When defect chalcopyrite ZnGa2S4 is calculated with strained cells' levels (r2SCAN, without spin-orbit coupling), the hole deformation potential is 1.4 eV.
When LaS3 (#63) is calculated with rev-vdW-DF2, the theoretical energy gap is 0.00 eV.
We ran r2SCAN+U on Cu3VO4 (#121) and found that its theoretical minimum direct energy gap is 1.27 eV. In experiments on Cu3VO4 (I-42m), the optical gap is 1.17 eV (roughly, at an unstated temperature, by diffuse reflectance, on a powder).
We ran AMSET without the carriers' screening of phonons (r2SCAN's bands fitted to HSE06's, with spin-orbit coupling) on Ba3W2O9 (#167) and found that its n-type carrier mobility at 900 K computed with AMSET is 0.0 cm² V⁻¹ s⁻¹, its peak n-type thermoelectric power factor S²σ at 900 K from AMSET is 0.5 μW/(cm K²), its AMSET thermopower at n = 10¹⁹ cm⁻³ and T = 900 K is -598 uV/K, its zT_max (n-type, 900 K, assumed κ_lat) is 0.05, its AMSET electron mobility along the second-best axis at 900 K is 0.0 cm² V⁻¹ s⁻¹ and its 1/τ_POP (electrons, pure crystal, 900 K) is 1644.3 per ps.
When Bi6ZrO12 (#148) is calculated with HSE06, the total magnetic moment per atom is 0.11 Bohr magnetons per atom.
When RbCu5Se3 (#51) is calculated with r²SCAN, the G is 9 GPa and the E is 26 GPa.
We ran r²SCAN on RaMn2P2 (#139) and found that its heat of formation is -1.00 eV atom⁻¹.
When Rh3InPbS2 (#166) is calculated with r2SCAN+rVV10, from the Fermi surface, the average plasma frequency is 0.49 eV.
When FeAs2O6 (#162) (temperature: 300) is calculated with Boltzmann equation in PET-OMat, on a structure that the potential relaxed and DFT didn't (remark: without scattering by spins), the κ_ph,b (300 K, MLIP + BTE) is 16.25 W/m-K and the κ_L along c at 300 K (MLIP-BTE) is 7.44 W/m-K.
When Y4Te7 (#12) is calculated with r2SCAN+rVV10, the mass per unit volume is 5.60 g/cc, the ΔE vs. competing phases is 50 meV per atom and the cohesive energy is 4.66 eV atom⁻¹.
When Fe4Co8Ga3Ge (R-3m) is calculated with r2SCAN+DMFT at 600 K with a fixed double counting, the relative change in resistivity for a tenfold reduction in the assumed scattering rate is 8 %, the S²σ (paramagnetic, DMFT, T = 600 K) is 3.2 μW/(cm K²) and the electronic thermal conductivity κ_e in the paramagnetic state at 600 K from DMFT is 8.8 W/m-K.
When Ga5As3S3 (#25) is calculated with HSE06, the p-type Fermi surface complexity factor calculated with the HSE06 hybrid functional is 5.7, the HSE06 hole effective mass along the lightest direction is 0.11 m0, the minimum vertical separation between the two highest valence bands near the VBM (HSE06) is 0.43 eV, the assured hole complexity factor calculated with the HSE06 hybrid functional is 5.7 and the assured hole density-of-states effective mass (HSE06) is 0.91 m0.
When Cu2VO5 (P21/c) is calculated with r2SCAN+U, the largest atom-resolved magnetic moment is 0.66 μ_B, the saturation magnetic polarisation J_s is 0.00 T and the magnetic energy difference ΔE = E_other − E_FM (lowest-energy other order) is -8.4 meV per magnetic atom.
When Ag2WS4 (I-42m) is calculated with r²SCAN, the electronic dielectric permittivity ε_el (r2SCAN meta-GGA) is 6.16.
We ran Boltzmann equation in PET-MAD, on a structure that the potential relaxed and DFT didn't on Cu2ZnSiTe2S2 (#42) (temperature: 300) and found that its off-diagonal share of the lattice thermal conductivity at 300 K in an MLIP-based BTE calculation is 1.35 %, its fractional four-phonon scattering rate Γ_4/Γ_tot of heat-carrying phonons at 300 K from the Boltzmann transport equation (BTE) using an ML interatomic potential is 13.8 %, its Λ at κ_cum/κ_L = 0.5 (MLP-based phonon BTE, 300 K) is 114.0 nm, its MLIP lattice thermal conductivity in the a direction at 300 K from the phonon BTE is 5.28 W/m-K, its κ_ph,b (300 K, MLIP + BTE) is 6.15 W/m-K and its κ_L along c at 300 K (MLIP-BTE) is 5.29 W/m-K.
We ran r²SCAN on CaRhSi2 (Cmcm) and found that its highest Γ-point phonon frequency without LO–TO splitting is 430 cm⁻¹, its lowest optic-mode frequency ω_opt,min is 32 cm⁻¹ and its RMS phonon frequency is 238.4 cm⁻¹.
We ran HSE06 on Sr3GaP3 (#64) and found that its theoretical minimum direct energy gap is 1.38 eV and its theoretical band gap including spin-orbit coupling is 1.37 eV.
We ran r²SCAN on Gd2SiI2 (#164) and found that its mass per unit volume is 5.72 g/cc, its ΔE vs. competing phases is -8 meV per atom and its cohesive energy is 4.34 eV atom⁻¹.
When ScHf4TaGe4 (#83) is calculated with r²SCAN, the largest atom-resolved magnetic moment is 0.15 μ_B, the saturation magnetic polarisation J_s is 0.05 T and the abs(P(E_F)) is 12 %.
We ran Boltzmann equation in the hybrid HSE06 on calcite-type VBO3 (R-3c) (remark: without scattering by spins) and found that its κ_L anisotropy (max/min) at 300 K from the HSE06 phonon BTE is 1.07, its κ_L along the lowest-κ direction at 300 K (HSE06, BTE) is 32.17 W/m-K, its average lattice thermal conductivity at 300 K from the Boltzmann transport equation (HSE06) is 33.76 W/m-K and its HSE06 mean lattice thermal conductivity κ_lat at 300 K including boundary scattering in 50 nm grains is 17.0 W/m-K.
When V3GaN (#63) is calculated with r²SCAN, the heat of formation is -0.77 eV atom⁻¹.
We ran r²SCAN on zabuyelite (Li2CO3) (#15) and found that its electronic dielectric permittivity ε_el (r2SCAN meta-GGA) is 2.34.
When PrThPd6 (P4/mmm) is calculated with r²SCAN, the incompressibility is 136 GPa.
We ran an independent-particle absorption spectrum (r2SCAN, shifted to HSE06's gap) on Na2WO4 (#227) (gap: HSE06, wavelength: 589, thickness: 500) and found that its theoretical optical absorption edge minus bandgap is 0.00 eV, its n at 589 nm is 1.82 and its Δn(589 nm) is 0.000. Experimentally, it has a refractive index of 1.679 (powder, at 589 nm, grain immersion).
When chalcopyrite AgInS2 (I-42d) is calculated with r²SCAN, the r2SCAN phonon thermal conductivity in the a direction at 300 K from Boltzmann transport theory is 0.95 W/m-K, the component of the lattice thermal conductivity tensor along b at 300 K (DFT-r2SCAN, BTE) is 0.95 W/m-K, the lattice thermal conductivity along the c axis at 300 K (BTE, r2SCAN) is 0.99 W/m-K, the phonon MFP at 50% of cumulative κ_L at 300 K from the Boltzmann transport equation with r2SCAN is 17.9 nm, the mean κ_lat at 300 K with no phonon–isotope scattering (r2SCAN phonon BTE) is 0.96 W/m-K and the four-phonon scattering fraction for heat-carrying modes at 300 K from the Boltzmann transport equation with r2SCAN is 37.2 %.
When Sr3Nb6O11 (#164) is calculated with r2SCAN+rVV10, the cell volume per atom is 13.9 Å^3/atom.
When Mg5ZnO6 (#12) is calculated with evGW0 from r2SCAN, the E_g^dir (evGW₀) is 7.51 eV.
We ran r²SCAN on EuYSi4N7 (P63mc) and found that its G is 109 GPa and its E is 274 GPa.
When Al2CS (#122) is calculated with DD-r2SCANH, the theoretical energy gap is 2.99 eV.
When the Ca2Zn7Ga (1 1 0) surface (#38) is calculated with r²SCAN, the work function is 3.96 eV.
When orthorhombic perovskite TmRhO3 is calculated with r2SCAN+rVV10, the mass per unit volume is 9.72 g/cc and the ΔE vs. competing phases is -58 meV per atom.
We ran r²SCAN on scheelite-type HoVO4 and found that its heat of formation is -3.30 eV atom⁻¹.